Formula & Space group & Case & Functional & Remark & Result & observed \\
\hline
Al$_2$Cu$_4$Ag & - & (100) surface slab, about 8 Å thick, orientation given in the ordered crystal's axes, with nickel in place of the outermost silver & optB88-vdW & - & DOS within ~0.2 eV of E$_F$ 0.344 states/eV per atom & - \\
CaNbO3 & R3c & (11-20) surface, 5.6 Å film & hybrid DFT (HSE06) & doubtful: it includes the strain energy of another functional's geometry & surface energy γ 1.11 J/m2 & - \\
chalcopyrite ZnSiAs2 & I-42d & Nb substituting for Zn, 10% Nb & DFT (PBEsol) & - & total magnetic moment per cell 1 μB; largest local magnetic moment (spin contribution) 0.531 μB & - \\
GaS2 & P-1 & sheet, 3 layers & HSE06+D3 & - & electron effective mass m* 0.35 m_0 & - \\
monoclinic AcLi$_3$AsP & C2/m, monoclinic & - & PET-OMat-S (machine-learned potential) & - & compression modulus 51 GPa & - \\
trigonal Ge$_2$As$_2$Te$_5$ & P$\bar{3}$m1, trigonal & point defect Ir$_{\mathrm{Ge}}$, 1 out of 8 & rVV10 & doubtful & total magnetic moment per cell 0.481 μB; largest local magnetic moment (spin contribution) 0.073 μB & - \\
trigonal Pb$_3$SSe$_2$ & P$\bar{3}$m1, trigonal & - & DFT (r2SCAN) & - & formation energy per atom -0.68 eV atom⁻¹ & - \\
tetragonal AgMgSr$_6$(100) surface & I4/mmm, tetragonal & t$_{film}$ = 14.3 Å & DFT (PBEsol) & - & DOS within ~0.2 eV of E$_F$ 1.125 states/eV per atom & - \\
Be2Hf & P6/mmm & - & DFT (PBEsol) & - & DOS within ~0.2 eV of E$_F$ 0.541 states/eV per atom; ⟨v$_F$⟩ 4.882 10⁵ m/s & - \\
cubic AlCuAuMn & F$\bar{4}$3m, cubic & - & DFT (PBEsol) & without LO-TO splitting & maximum zone-center phonon frequency (no LO-TO splitting) 252 cm-1 & - \\
trigonal AlCo$_3$Mn$_5$Nb$_3$ & P3m1, trigonal & point defect Al$_{\mathrm{Nb}}^{0}$ (next to 3 Al, 6 Co, 6 Mn and 1 Nb), supercell of 36 atoms & DFT (r2SCAN) & doubtful & DOS within ~0.4 eV of E$_F$ 0.912 states/eV per atom; spin polarisation in the vicinity of the Fermi level -5.25 %; total magnetic moment per cell 21.53 μB; largest local magnetic moment (spin contribution) 2.362 μB & - \\
BaO & P63/mmc & (10-10) surface, 3.9 Å film & HSE06+BSE & - & binding energy of the first direct exciton 1.621 eV; E$_{opt}$ (first bright exciton) 1.392 eV & - \\
rhombohedral Al$_9$PdAg$_5$ & R3, rhombohedral & - & optB88-vdW & doubtful: it includes the strain energy of another functional's geometry & formation energy per atom -0.08 eV atom⁻¹ & - \\
cubic TlAgGeF$_6$ & F$\bar{4}$3m, cubic & vanadium substituting for germanium, 1 out of 4 & DFT (LDA) & - & total magnetic moment per cell 0.998 μB; largest local magnetic moment (spin contribution) 0.930 μB & - \\
orthorhombic ZrCdTlF$_7$ & Cmcm, orthorhombic & point defect Vac$_{\mathrm{F}}^{0}$ (site 4 of 4), supercell of 40 atoms & DD-RSH-CAM & doubtful: a label or description may not fit the structure that was computed & theoretical largest E$_g$ near the Fermi energy 3.859 eV; theoretical energy gap between occupied and unoccupied states 3.340 eV; largest local magnetic moment (spin contribution) 0.142 μB & - \\
double perovskite IrZnLa$_2$O$_6$(010) surface & - & t$_{film}$ = 8.6 Å & hybrid DFT (HSE06) & - & theoretical band gap 1.56 eV & - \\
cubic Sn$_{12}$SrNa$_{10}$ & I$\bar{4}$3m, cubic & point defect K$_{\mathrm{Na}}$ (4-fold site), 1 out of 20 & DD-r²SCANH & - & theoretical largest E$_g$ near the Fermi energy 1.222 eV; theoretical energy gap between occupied and unoccupied states 1.222 eV & - \\
rhombohedral TiSrO$_3$(10$\bar{1}$1) surface & R$\bar{3}$, rhombohedral & t$_{film}$ = 4.4 Å & DFT (r2SCAN) & - & ionization potential 5.11 eV & TiSrO3 (cubic perovskite, Pm-3m): ionisation energy 7.5 eV ((001) face, photoelectron spectroscopy) \\
rhombohedral Cu$_5$NiPt$_2$(11$\bar{2}$0) surface & R3m, rhombohedral & t$_{film}$ = 3.9 Å & optB88-vdW & doubtful: it includes the strain energy of another functional's geometry & surface energy γ 2.16 J/m2 & - \\
tetragonal Ba$_2$Ca$_2$PBiO & I4mm, tetragonal & point defect Vac$_{\mathrm{P}}^{0}$, supercell of 35 atoms & r²SCAN+D3(BJ)-ATM & doubtful & total magnetic moment per cell 0.500 μB; largest local magnetic moment (spin contribution) 0.022 μB & - \\
tetragonal Na$_4$K$_2$RbCsSe$_4$ & I4mm, tetragonal & - & PBEsol+D3(BJ) & doubtful: it includes the strain energy of another functional's geometry & formation energy per atom -1.12 eV atom⁻¹ & - \\
CsCl-type AlGd(110) surface & - & t$_{film}$ = 7.6 Å & DFT (r2SCAN) & - & magnetization M 3.95 Bohr magnetons per atom & - \\
tetragonal PtPd$_5$Fe$_2$ & I4/mmm, tetragonal & - & DFT (PBEsol) & - & formation energy per atom -0.10 eV atom⁻¹ & - \\
tetragonal FeRuY$_2$Si$_2$ & P$\bar{4}$m2, tetragonal & point defect Ga$_{\mathrm{Si}}$, 1 out of 8 & hybrid DFT (HSE06) & - & DOS within ~0.4 eV of E$_F$ 0.477 states/eV per atom & - \\
tetragonal Pd$_2$Ta$_3$ & I4/mmm, tetragonal & point defect Au$_{\mathrm{Pd}}$, 25% Au doping & HISS & - & DOS within ~0.4 eV of E$_F$ 0.504 states/eV per atom & - \\
orthorhombic NiCo$_4$ & Immm, orthorhombic & - & DFT (PBEsol) & - & compression modulus 241 GPa & - \\
tetragonal BaSe$_2$S(100) surface & P$\bar{4}$2$_1$m, tetragonal & t$_{film}$ = 14.1 Å & DFT (PBEsol) & - & surface energy γ 0.39 J/m2 & - \\
half-Heusler PtTiGe & - & point defect Ru$_{\mathrm{Ge}}$, 1 out of 8 & DD-RSH-CAM & - & theoretical largest E$_g$ near the Fermi energy 0.503 eV; theoretical energy gap between occupied and unoccupied states 0.503 eV & - \\
orthorhombic Y$_2$Sb(110) surface & Pnma, orthorhombic & t$_{film}$ = 7.6 Å & DFT (PBEsol) & - & DOS within ~0.2 eV of E$_F$ 1.404 states/eV per atom & - \\
cubic CuH$_3$NCl & I2$_1$3, cubic & point defect O$_{\mathrm{Cl}}$, 1 out of 8 & DFT (LDA) & doubtful: it includes the strain energy of another functional's geometry & energy of substitution 1.28 eV & - \\
L12 Ir$_3$V & - & point defect W$_{\mathrm{Ir}}$, 1 out of 24 & hybrid DFT (HSE06) & - & energy of substitution 0.93 eV & - \\
LaNiCu2 & R3m & (11-20) surface, 8.2 Å film & DFT (LDA) & - & work function φ 3.68 eV & - \\